r²SCANh gives MgInAsTe (Pmn21, no. 31) a theoretical bandgap of 1.65 eV.
HSE06 hybrid DFT gives the mercury aluminum bromide Hg2AlBr5 (P21, no. 4) a theoretical bandgap of 3.57 eV.
r2SCAN meta-GGA predicts that lithium metahafnate (Li2HfO3) (C2/m, no. 12) has a theoretical bandgap of 5.16 eV.
HSE06 hybrid DFT gives the sodium lithium magnesium telluride NaLi5MgTe4 (P21/m, no. 11) a theoretical bandgap of 3.17 eV.
HSE06 hybrid DFT predicts that LiAg3PbTiO6 (C2, no. 5) has a theoretical bandgap of 2.16 eV.
HSE06 hybrid DFT predicts that NaPd3AsP5 (Cc, no. 9) has a theoretical bandgap of 1.17 eV.
HSE06 hybrid DFT predicts that PbZrO3 (R3c) has a theoretical bandgap of 4.13 eV.
r2SCAN meta-GGA gives orthorhombic zinc germanium dinitride a theoretical bandgap of 2.23 eV. In the lab, it shows a band gap of 3.2 eV (powder, diffuse reflectance at room temperature).